As measured, unstrained Zn (hcp, P63/mmc) has a density of 7.1 g/cm³ (298 K). As measured, unstrained Zn (η, hexagonal, P63/mmc) has a = 2.659, c = 4.935 Å. hcp Zn (biaxially strained by +1.5% in the (11-20) plane) was studied in GGA-PBEsol, where its lattice parameter a equals 2.618 Å, its density ρ equals 7.437 g/cc, its mean NN distance equals 2.578 Å, its shortest Zn nearest-neighbour distance equals 2.578 Å and its out-of-plane strain normal to (11-20) equals -0.568 %.
Experimentally, Mg2SiO4 (Fd-3m) has a = 8.076 Å (γ (spinel), 300 K, X-ray diffraction) and a density of 3.563 g/cm³ (ringwoodite, anhydrous). ringwoodite (Mg$_{2}$SiO$_{4}$) was studied in GGA-PBEsol, where its lattice parameter a equals 8.077 Å, its density ρ equals 3.547 g/cc, its mean NN distance equals 1.785 Å, its shortest O nearest-neighbour distance equals 1.673 Å and its longest O bond length in the first coordination shell equals 1.673 Å.
Experimentally, TiNiSn (AgAsMg type, F-43m) at ambient pressure has a density of 7.14 g/cm³ (powder, X-ray density). Experimentally, TiNiSn (half-Heusler, F-43m) at ambient pressure has a = 5.93 Å (powder). Within r²SCAN, half-Heusler TiNiSn (under 2.5 GPa pressure) is found to have a lattice parameter a of 5.873 Å, a density ρ of 7.385 g/cc, a mean NN distance of 2.543 Å, a shortest Ti nearest-neighbour distance of 2.543 Å, a longest Ti bond length in the first coordination shell of 2.543 Å and a dilatation ΔV/V of -1.747 %.
In the lab, CdS (P63mc) shows a = 4.16, c = 6.756 Å (wurtzite) and a density of 4.82 g/cm³ (hexagonal, 298 K). hexagonal CdS was studied in GGA-PBEsol, where its lattice parameter a equals 4.131 Å, its cell length c equals 6.721 Å, its density ρ equals 4.831 g/cc, its mean NN distance equals 2.525 Å and its closest interatomic contact involving cadmium equals 2.525 Å.
As measured, SrZn2Sb2 (P-3m1) has a = 4.5, c = 7.716 Å (diffraction). SrZn$_{2}$Sb$_{2}$ (P-3m1) was studied in GGA-PBEsol, where its lattice parameter a equals 4.477 Å, its cell length c equals 7.600 Å, its density ρ equals 5.814 g/cc and its mean NN distance equals 2.808 Å.
As measured, unstrained LiCoO2 (R-3m) has a = 2.81, c = 14.072 Å (powder, annealed at 900 C with 0.3 wt% MgCO3, Mg near surface, XRD). As measured, unstrained LiCoO2 (layered, R-3m) has a density of 5.1 g/cm³ (theoretical density). layered LiCoO₂ (-1.2% biaxial strain in the (0001) plane) was studied in GGA-PBEsol, where its lattice parameter a equals 2.781 Å, its cell length c equals 13.91 Å, its density ρ equals 5.231 g/cc, its mean NN distance equals 1.942 Å, its shortest Co nearest-neighbour distance equals 1.899 Å and its longest Co bond length in the first coordination shell equals 1.899 Å.
Measurements on LiF (Fm-3m) find a = 4.017 Å and a density of 2.64 g/cm³ (single crystal, 295.4 K). Within GGA-PBEsol, LiF is found to have a lattice parameter a of 4.006 Å, a density ρ of 2.680 g/cc, a mean NN distance of 2.003 Å and an average distance between Li and its 6 nearest neighbours of 2.003 Å.
As measured, InTe (Fm-3m) has a = 6.177 Å (298 K). As measured, InTe (tetragonal, I4/mcm) has a density of 6.29 g/cm³. rock-salt InTe was studied in GGA-PBEsol, where its lattice parameter a equals 6.157 Å, its density ρ equals 6.898 g/cc, its mean NN distance equals 3.079 Å, its shortest In nearest-neighbour distance equals 3.079 Å and its longest In bond length in the first coordination shell equals 3.079 Å.
When LaAl2 (Fd-3m) is measured, a = 8.153 Å and the density is 4.74 g/cm³ (X-ray density). cubic Laves phase LaAl2 (Fd-3m) was studied in GGA-PBEsol, where its lattice parameter a equals 8.060 Å, its density ρ equals 4.893 g/cc and its mean NN distance equals 3.014 Å.
In the lab, Sr (Fm-3m) shows a = 6.06 Å (fcc, 298 K) and a density of 2.6 g/cm³ (α, 300 K). Sr (Fm-3m) was studied in r²SCAN, where its lattice parameter a equals 6.101 Å, its density ρ equals 2.563 g/cc, its mean NN distance equals 4.314 Å and its average distance between Sr and its 12 nearest neighbours equals 4.314 Å.
Experiment gives ZnS (P63mc) a = 3.822, c = 6.26 Å (wurtzite, 300 K) and a density of 4.09 g/cm³ (wurtzite 2H, X-ray density). Within GGA-PBEsol, wurtzite ZnS is found to have a lattice parameter a of 3.779 Å, a cell length c of 6.202 Å, a density ρ of 4.220 g/cc, a mean NN distance of 2.317 Å, a shortest S nearest-neighbour distance of 2.317 Å and a longest S bond length in the first coordination shell of 2.321 Å.
When ScGa3 (Pm-3m) is measured, a = 4.095 Å (AuCu3 type). Within GGA-PBEsol, L12 ScGa$_{3}$ is found to have a lattice parameter a of 4.051 Å, a density ρ of 6.349 g/cc and a mean NN distance of 2.864 Å.